DFT results

| Compound | Symmetry | System | Functional | Remark | Result | experiment |
|---|---|---|---|---|---|---|
| Ga4SbAs3 | I-42m | - | LDA | - | V/N 23.7 Å^3/atom | - |
| CoMnNi2 | Pmmm, #47 | +0.5% uniaxial strain along [001] | AM05 | - | net magnetic moment μ 0.00 Bohr magnetons per atom | - |
| O4Ru | C2/c, #15 | at 6 GPa | vdW-DF-C09 | - | calculated direct band gap 1.966 eV | - |
| WSSe | - | sheet | WC | - | calculated band gap 1.87 eV | - |
| CsCu3S2 | P-3m1, #164 | -4.5% uniaxial strain along [1-100] | PBE | doubtful | c 6.846 angstrom; shortest Cs nearest-neighbour distance 3.601 angstrom; average transverse strain 1.769 % | - |
| Al2AsGa4N5 | P3m1, #156 | - | SevenNet-0 (machine-learned potential) | - | ΔEf -0.64 eV per atom | - |
| rock-salt PbTe | - | - | PBE | without LO-TO splitting | highest optical phonon frequency at Γ 25 cm^-1 | highest zone-centre phonon = 18 cm⁻¹ (rock salt, 5 K, optical spectroscopy) |
| HfSi4TiZr2 | Pm, #6 | +2.4% biaxial strain in the (100) plane | PBEsol | - | unit-cell parameter a 5.131 angstrom; lattice constant b 3.825 angstrom; c 6.974 angstrom; calculated density 6.323 g/cc; average nearest-neighbor distance ⟨dNN⟩ 2.578 angstrom; shortest Zr nearest-neighbour distance 2.686 angstrom | - |
| MoS4W | P-6m2, #187 | - | rev-vdW-DF2 | - | calculated band gap 0.90 eV | MoS4W (alloy, P63/mmc): band gap = 1.4 eV (photoluminescence at ambient conditions) |
| TiGeO4 | Cmmm | -0.8% biaxial strain in the (001) plane | PBE | - | lowest zone-center optical phonon frequency (negative if imaginary) 80.88 cm^-1 | - |
| O3PbSn | P4mm, #99 | - | MS2 | doubtful: it includes the strain energy of another functional's geometry | ΔEf -1.44 eV per atom | - |
| Zn3P2 | Ia-3 | - | r2SCAN | - | unit-cell parameter a 11.34 angstrom; calculated density 4.702 g/cc; average nearest-neighbor distance ⟨dNN⟩ 2.356 angstrom; shortest Zn nearest-neighbour distance 2.345 angstrom; longest Zn bond length in the first coordination shell 2.672 angstrom | Zn3P2 (P42/nmc): density = 4.55 g/cm³ (288 to 298 K) |
| Mg6SnZnSe8 | C2/m | -2% biaxial strain in the (001) plane | PBE | - | unit-cell parameter a 13.38 angstrom; lattice constant b 7.719 angstrom; c 6.897 angstrom; calculated density 4.738 g/cc; average nearest-neighbor distance ⟨dNN⟩ 2.725 angstrom; shortest Se nearest-neighbour distance 2.688 angstrom | - |
| rock-salt CSi | Fm-3m, #225 | +2.4% uniaxial strain along [111] | GFN1-xTB (tight binding) | - | strain energy per atom 8.727 meV per atom; uniaxial stress (tension positive) 12.48 GPa | - |
| Hf2Rh3Zn3 | P4mm | +1.5% biaxial strain in the (001) plane, other dimensions held | PET-OMAD-S (machine-learned potential) | - | strain energy per atom 6.859 meV per atom; ⟨σ∥⟩ (tension positive) 4.620 GPa | - |
| Mg4Se3Te | R3m, #160 | -1% biaxial strain in the (0001) plane | PBE | - | calculated band gap 1.49 eV | - |